Simulation summary

According to BEEF-vdW, intermetallic La$_8$AgAuAl$_2$ (space group No. 139) has an atomic volume of 30.8 Å3/atom. At the B3LYP level, In$_2$Ga$_4$PAs$_5$ (space group No. 25) (-3.6% strain applied along the [001] axis) shows an atomic volume of 25.0 Å3/atom. According to r2SCAN, the magnesium silver scandium telluride MgAgScTe$_3$ (space group No. 8) has an atomic volume of 34.0 Å3/atom. At the PBEsol level, the niobium telluride NbTe$_4$ (space group No. 124) shows an atomic volume of 28.6 Å3/atom. Measurements on it find a volume of 27.67 Å³/atom (diffraction). According to WC, the rubidium gold chloride Rb$_2$AuCl (space group No. 123) has an atomic volume of 31.1 Å3/atom. According to r2SCAN, HfSc5Ru4Ga2 (space group I4/mmm) has an atomic volume of 17.2 Å3/atom. According to HSE06, Mo4ZnGaC2 (space group P-6m2) has an atomic volume of 13.1 Å3/atom. According to PBEsol, Au$_3$VS$_2$Te$_2$ (space group No. 35) has an atomic volume of 26.3 Å3/atom.